Calculated properties

Mg2SnS4 (Fd-3m) was studied in HSE06 hybrid DFT, where its effective mass of electrons equals 0.17 m_e.
Ge₃Bi₂Te₆ (R3̄m) was studied in rev-vdW-DF2, where its effective mass of electrons equals 0.11 m_e.
TiWIrCu (Pm) was studied in SevenNet-0 (machine-learned potential) (remark: doubtful: it relaxed to a cell whose proportions differ from the given one's by over 8%), where its min. optical phonon freq. at Γ (imag. as negative) equals 63.23 cm^-1.
Within HSE06 hybrid DFT, Ta2CrMo (P4/mmm) (remark: doubtful: it includes the strain energy of another functional's geometry) is found to have a heat of formation of 0.17 eV/atom.
ordered Cd₀.₅Zn₀.₅S (Amm2) was studied in HSE06 hybrid DFT, where its calculated smallest valence-to-conduction band gap at the same k-point equals 1.727 eV and its median optical transition energy equals 6.146 eV.
Within DFT (PBEsol), La₂Zn₁₇ (R3̄m) is found to have an a-axis length of 8.966 Å, a lattice parameter c of 13.08 Å, a density ρ of 7.600 g/cm³ and an average nearest-neighbor distance of 2.623 Å. Experimentally, it has a = 9.132, c = 13.334 Å (diffraction).
Within DD-r2SCANH, SbAlI₆ (C2/m) is found to have a calculated E_gap of 3.62 eV.
Within HSE06@PBE, HfGeO₄ (P4̄m2) is found to have a calculated E_gap of 2.69 eV.